DFT results

According to r2SCAN meta-GGA, Y₂C (diyttrium carbide) in R-3m, #166 ((0001) plane strained biaxially by -2%) has a bulk resistivity × MFP, basal plane of 15.40 10⁻¹⁶ Ω m², a c-axis resistivity–mean free path product of 41.23 10⁻¹⁶ Ω m², an E_strain of 11.09 meV/atom and an average of the two in-plane principal stresses (tension taken as positive) of -4.060 GPa.
According to DFT (PBEsol), Ca₂N (dicalcium nitride) in R-3m, #166 (P = 1 GPa) has a bulk resistivity × MFP, basal plane of 21.49 10⁻¹⁶ Ω m² and a c-axis resistivity–mean free path product of 218.9 10⁻¹⁶ Ω m².
At the r2SCAN meta-GGA level, Ru2CuNi in P3m1 (on the lattice of Ru2IrNi) shows a bulk resistivity × MFP, basal plane of 6.815 10⁻¹⁶ Ω m² and a c-axis resistivity–mean free path product of 9.946 10⁻¹⁶ Ω m².
At the DFT-LDA level, face-centered cubic palladium ((001) plane strained biaxially by +2.25%) shows a bulk resistivity × MFP, basal plane of 4.059 10⁻¹⁶ Ω m² and a c-axis resistivity–mean free path product of 4.089 10⁻¹⁶ Ω m².
According to r2SCAN meta-GGA, InPd in P-6m2 (on the lattice of LiPd) has a bulk resistivity × MFP, basal plane of 13.15 10⁻¹⁶ Ω m² and a c-axis resistivity–mean free path product of 7.282 10⁻¹⁶ Ω m².
According to r2SCAN meta-GGA, TiMoC in P3m1 has a bulk resistivity × MFP, basal plane of 36.81 10⁻¹⁶ Ω m² and a c-axis resistivity–mean free path product of 29.44 10⁻¹⁶ Ω m².
At the PBE+rVV10L level, hexagonal tantalum diboride shows a bulk resistivity × MFP, basal plane of 5.876 10⁻¹⁶ Ω m² and a c-axis resistivity–mean free path product of 5.673 10⁻¹⁶ Ω m².
According to DFT (PBEsol), AlB2-type zirconium diboride has a bulk resistivity × MFP, basal plane of 21.95 10⁻¹⁶ Ω m², a c-axis resistivity–mean free path product of 24.34 10⁻¹⁶ Ω m², a Poisson's ratio νH in the Hill approximation of 0.134, a longitudinal wave speed cL in a polycrystal of 9.628 km/s, a polycrystalline transverse sound velocity of 6.261 km/s and an elastic Debye temperature θD of 946.4 K. Experimentally, ZrB2 (P6/mmm) has a Poisson's ratio of 0.11 (polycrystal) and a Debye temperature of 585 K (calorimetric, low temperature, acoustic modes only convention, low-temperature heat capacity).
According to DFT (PBEsol), HfTa₂C₃ in I4/mmm, #139 has a bulk resistivity × MFP, basal plane of 9.373 10⁻¹⁶ Ω m², a c-axis resistivity–mean free path product of 8.697 10⁻¹⁶ Ω m², a Poisson's ratio νH in the Hill approximation of 0.211, a longitudinal wave speed cL in a polycrystal of 6.579 km/s, a polycrystalline transverse sound velocity of 3.982 km/s and an elastic Debye temperature θD of 583.8 K.
At the r2SCAN meta-GGA level, RuCoNiAl₃ in P4mm, #99 shows a bulk resistivity × MFP, basal plane of 13.36 10⁻¹⁶ Ω m², a c-axis resistivity–mean free path product of 27.82 10⁻¹⁶ Ω m², a Poisson's ratio νH in the Hill approximation of 0.241, a longitudinal wave speed cL in a polycrystal of 7.225 km/s, a polycrystalline transverse sound velocity of 4.220 km/s and an elastic Debye temperature θD of 605.9 K.
At the r2SCAN meta-GGA level, WMoC in P3m1, #156 (in the HfMoC lattice) shows a bulk resistivity × MFP, basal plane of 9.468 10⁻¹⁶ Ω m² and a c-axis resistivity–mean free path product of 6.439 10⁻¹⁶ Ω m².
At the DFT (PBEsol) level, rock-salt zirconium mononitride ((001) plane strained biaxially by -3%) shows a bulk resistivity × MFP, basal plane of 6.203 10⁻¹⁶ Ω m², a c-axis resistivity–mean free path product of 6.698 10⁻¹⁶ Ω m², an E_strain of 48.27 meV/atom and an average of the two in-plane principal stresses (tension taken as positive) of -23.83 GPa.